Computed values

When a neutral vacant Zr site (VZr) in ZrNCl (R-3m) (24-atom simulation cell, with respect to the elemental phases) is calculated with PBE+D3(BJ) (remark: doubtful: the cells may be in different spin or electronic states, so their differences needn't come from the stated change), the defect formation enthalpy ΔH_f is 12.35 eV.

We ran HSE06@PBE on Cl on the Br site (ClBr) (site 3 of 3) in Cs2ZnBr4 (Pnma) (on 1 of 16 sublattice sites) and found that its calculated largest gap near E_F is 4.974 eV and its calculated HOMO-LUMO energy gap ΔE_HL is 4.974 eV.

We ran PBE on NbN (110) (I4_1md) (d_slab = 17.5 Å) and found that its EA is 2.62 eV.

We ran PBEsol on MgCd3SSe3 (11-20) (R3m) (d_slab = 8.5 Å) and found that its valence band maximum below the vacuum level is 5.92 eV.

When a neutral vacant O site (VO) (next to 1 Cu and 1 Sn) in Cu2Cd3Sn3O8 (C2) (32-atom simulation cell, with respect to the elemental phases) is calculated with vdW-DF-cx (remark: doubtful: it includes the strain energy of another functional's geometry), the defect formation enthalpy ΔH_f is 2.92 eV.

We ran r²SCAN+D4 on a neutral N vacancy (site 4 of 4) in MgZnSi2N4 (P21) (32-atom cell, from the pure elements) (remark: doubtful: it includes the strain energy of another functional's geometry) and found that its defect formation enthalpy ΔH_f is 6.06 eV.

We ran PET-OMat-S (machine-learned potential) on CdSnSb2 (R3m) and found that its frequency of the lowest Γ-point optical mode (negative values denote imaginary frequencies) is 20.47 cm^-1.

We ran WC on Au2Cu (P-3m1) (remark: doubtful: it includes the strain energy of another functional's geometry) and found that its formation energy from the elements is 0.00 eV per atom.

We ran CHGNet 0.3.0 (machine-learned potential) on RuWO5 (Amm2) and found that its bulk modulus K is 170 GPa.

We ran PET-OMat-S (machine-learned potential) on chalcopyrite CdSnAs2 and found that its cell volume per atom is 29.6 Å3/atom.

When Ca2SbCl (P3m1) is calculated with PET-OMAD-S (machine-learned potential), the formation energy from the elements is -1.50 eV per atom.

When a neutral vacant Si site (VSi) (site 1 of 2) in Si2GeN4 (P2_1/m) (calculated in a cell of 28 atoms) is calculated with PBEsol (remark: doubtful: the moment doesn't fit the electron count, so bands are partly filled on this k-mesh), the total magnetic moment per cell is 3.867 μB and the maximum local spin moment is 0.662 μB.

When LuYPCl (11-20) (R3m) (d_slab = 3.9 Å) is calculated with PBEsol, the γ_surf is 1.11 J m⁻².

Experimentally, Ge2SSe (alloy, Pnma) has an ionisation energy of 5.6 eV (XPS). We ran rVV10 on a 2D sheet of Ge2SSe (Pmc2_1) (layer count 2) (remark: doubtful) and found that its valence band maximum below the vacuum level is 4.83 eV.

We ran SevenNet-0 (machine-learned potential) on Ti3AgS3 (0001) (P6_3/mmc) (d_slab = 6.7 Å) and found that its γ_surf is 0.63 J m⁻².

When WHfMo2S5Se3 (Pm) is calculated with PBE+D3(BJ), the formation energy from the elements is -0.93 eV per atom.

When P on the S site (PS) (site 4 of 5) in a sheet of W2MoS5Se (on 1 of 15 sublattice sites) is calculated with PBEsol (remark: doubtful: the moment doesn't fit the electron count, so bands are partly filled on this k-mesh), the total magnetic moment per cell is 0.693 μB and the maximum local spin moment is 0.083 μB.

We ran vdW-DF-cx on a 2D sheet of BN (P-6m2) (1 monolayer) and found that its valence band maximum below the vacuum level is 5.91 eV.

As measured, HfN (Fm-3m) has a volume of 11.53 Å³/atom (diffraction). When rock-salt HfN (Fm-3m) is calculated with PBE, the cell volume per atom is 11.5 Å3/atom.

When bulk ZnS (zincblende, F-43m) is measured, the band gap is 3.8 eV (direct). When zincblende ZnS (110) (d_slab = 9.6 Å) is calculated with HSE06@PBE, the calculated band gap is 3.44 eV.

When Al5InP5As (R3) is calculated with PBE+D3(BJ) (remark: doubtful: it includes the strain energy of another functional's geometry), the ΔH_mix relative to In6P5As (R3) and Al6P5As (R3) is 3.956 meV atom⁻¹.

When Au on the Zn site (AuZn) in NaYZnN2 (I4mm) (on 1 of 5 sublattice sites) is calculated with LDA, the total magnetic moment per cell is 1 μB and the maximum local spin moment is 0.259 μB.

When ScAlBr6 (R-3) is calculated with PET-OMat-S (machine-learned potential), the formation energy from the elements is -1.44 eV per atom.

When MgPbTi2O6 (I4mm) is calculated with PBEsol, the calculated band gap is 2.02 eV.

We ran PBE on TaWN2 (Pmc2_1) and found that its cell volume per atom is 10.6 Å3/atom.

We ran PBEsol on marcasite-type CrSb2 (001) (d_slab = 6.3 Å) and found that its net spin moment is 1.07 μB/atom.

When the (11-20) surface of ScGaN2 (P3m1) (10.1 Å film) is calculated with LDA, the valence band maximum below the vacuum level is 4.68 eV.

As measured, AlN (P63mc) has a volume of 10.43 Å³/atom (diffraction). We ran PBE on w-AlN and found that its cell volume per atom is 10.7 Å3/atom.

We ran PBEsol on YGa3O6 (R3) and found that its static dielectric constant κ is 16.5.

When Pd6Ge2Si (P-62m) is calculated with LDA (remark: doubtful: it includes the strain energy of another functional's geometry), the formation energy from the elements is -0.63 eV per atom.

When ScGaAl2N4 (Pm) is calculated with r2SCAN, the cell volume per atom is 11.6 Å3/atom.

In experiments on Al0.5In0.5P (alloy, F-43m), the smallest direct gap is 2.61 eV (film, 6e+17 carriers per cm³, p-type cladding layer in laser structure, photoreflectance). When CuPt-ordered InAlP2 (R3m) is calculated with PBE, the calculated min. direct gap is 1.447 eV.